Simulation summary

hexagonal HfFeGe (space group P6₃/mmc) / PBEsol+DMFT / theoretical band gap: 0.0 eV
monoclinic ZrCr₂MnO₈ (space group Cm) / HSE03 / largest spin moment on one atom: 2.624 μB
Na2ScRuO6 (space group P4/mmm), P4/mmm order with 67% unlike pairs / rev-vdW-DF2 / density of states within about 0.4 eV of the Fermi level: 0.452 states/eV per atom / spin polarisation near the Fermi level: 20.58 % / largest spin moment on one atom: 0.318 μB
yttrium iron garnet (Y₃Fe₅O₁₂) / PBEsol+DMFT / theoretical band gap: 3.5 eV [measured: band gap 3.0 eV]
half-Heusler TiNiPb (space group F4̄3m) / SCAN+rVV10 / mean electron effective mass: 0.82 electron masses
cubic SnHg₃S₄ (space group P4̄3m), under biaxial strain of +2% in the (001) plane / CAM-B3LYP+SOC / theoretical smallest direct gap: 4.096 eV
AgAu7CuSn2 (space group Cm) / HSE06 / volume: 19 Å³ per atom
trigonal Cu₇Au₂ (space group P3̄1m) / HSE06 (remark: doubtful: it includes the strain energy of another functional's geometry) / formation energy: 0.0 eV per atom
hexagonal TaCo₅ (space group P6̄2m) / EAM (force field) / volume: 12 Å³ per atom
trigonal SnGeS₃ (space group P3̄1m) / rev-vdW-DF2 / formation energy: -0.4 eV per atom
cubic Cu₇Tl (space group Fm3̄m) / HSE06 / bulk modulus: 111 GPa
tetragonal Li₂TlAsS₄ (space group I4̄2m) / PBEsol (remark: without LO-TO splitting) / highest zone-center phonon frequency: 394 cm⁻¹
orthorhombic V₂MoO₈ (space group Cmm2) / PBEsol / hole mass (harmonic mean over directions): 1.882 m_e
Li2I3BrF2 (space group I4mm) / r2SCAN / density: 3.767 g/cm³ / mean distance to the nearest neighbour: 2.571 Å / lattice constant a: 5.368 Å / lattice constant c: 15.68 Å / mean distance from the Li site to its 4 nearest neighbours: 2.689 Å
monoclinic RbAuTeSe₂ (space group C2/c) / r2SCAN / volume: 33 Å³ per atom
monoclinic Sc₃InGa₂Al₄Sb₁₀ (space group C2) / PBEsol / theoretical smallest direct gap: 0.429 eV
rhombohedral PbBi₂S₄ (space group R3̄m), under biaxial strain of -2% in the (0001) plane / HSE06 / theoretical smallest direct gap: 1.406 eV
orthorhombic Y₂CoRu₂ (space group Immm) / r²SCAN+rVV10 / volume: 19 Å³ per atom
tetragonal MgCd₆ZnS₈ (space group P4̄2m) / LC-ωPBE / theoretical band gap: 7.5 eV
rhombohedral RbOsBr₆ (space group R3̄m), at p = 1 GPa / PBEsol / volume: 32 Å³ per atom
monoclinic MnTiVSe₄ (space group Cm), uudd state / r2SCAN / theoretical band gap: 0.0 eV
rhombohedral KAgCl₃ (space group R3̄c), under biaxial strain of +1.6% in the (0001) plane / PBEsol / volume: 25 Å³ per atom
Fr8ZrTiTe8 (space group Amm2) / EV93 / theoretical smallest direct gap: 1.905 eV
Ru2As3Bi (space group Pm) / HSE12 / theoretical band gap: 0.6 eV
monoclinic La₄IrO₇ (space group C2/m) / vdW-DF-cx / volume: 15 Å³ per atom
Al7P3AsSb3 (space group Imm2) / PET-OMAD-S (machine-learned potential) / lowest optical phonon at the zone centre (negative if imaginary): -79.74 cm⁻¹
laitakarite (Bi4Se3) (space group R-3m), +2.4% uniaxial strain along [0001] / r²SCAN+D3(BJ) / lattice constant a: 4.246 Å / lattice constant c: 41.77 Å / density: 8.197 g/cm³ / mean distance to the nearest neighbour: 2.944 Å / shortest distance from Bi to its first shell of neighbours: 2.881 Å / longest distance from Bi to its first shell of neighbours: 3.088 Å [measured: unstrained Bi4Se3 (R-3m): a = 4.27, c = 39.9 Å (single crystal)]
orthorhombic ordered Ta₀.₅Nb₀.₅Pd₂ (space group Cmmm) / PBEsol (remark: without LO-TO splitting) / highest zone-center phonon frequency: 213 cm⁻¹
tetragonal WPd₇ (space group I4/mmm), at p = 1.5 GPa / r2SCAN / change in volume: -0.705 %
chalcopyrite AgInSe₂, under biaxial strain of +0.5% in the (110) plane / OFR2 / volume: 28 Å³ per atom [measured: unstrained AgInSe2 (I-42d): volume 27.27 Å³/atom (diffraction)]
Cd2ZnSSe2 (space group Cmc21), +2.4% uniaxial strain along [100], other dimensions held / vdW-DF-cx / theoretical smallest direct gap: 0.984 eV
MnAg5 (space group Cmmm) / PBEsol / bulk modulus: 117 GPa